Computed values

With r²SCAN, from the optical spectrum, we obtain for GaIn8Ag3 (space group I4/mmm) a plasma frequency of the Drude term of 6.68 eV.
Calculations on AgBa2 (space group R-3m) with r²SCAN, from the optical spectrum yield a plasma frequency of the Drude term of 2.94 eV.
Calculations on Ag9Ba (space group Cmmm) with r²SCAN, from the optical spectrum yield a plasma frequency of the Drude term of 5.26 eV.
With r²SCAN, from the optical spectrum, we obtain for NiScC2 (space group P4/nmm) (wavelength: 633, thickness: 10) a plasma frequency of the Drude term of 3.94 eV.
With r²SCAN, from the optical spectrum, we obtain for Hf8C4N3 (space group C2/m) a plasma frequency of the Drude term of 3.77 eV.
Calculations on InSn4Sb7 (space group P21/m) with r²SCAN+rVV10, from the optical spectrum yield a plasma frequency of the Drude term of 4.21 eV.
Calculations on 1T-TiSe2 with r²SCAN+D4, from the optical spectrum yield a plasma frequency of the Drude term of 1.56 eV. When it is measured, the plasma energy is 0.992 eV (single crystal, in the basal plane, 300 K, Drude-Lorentz fit to infrared reflectance).
Calculations on Sc4Tb3CaTe8 (space group R-3m) with r²SCAN, from the optical spectrum yield a plasma frequency of the Drude term of 4.10 eV.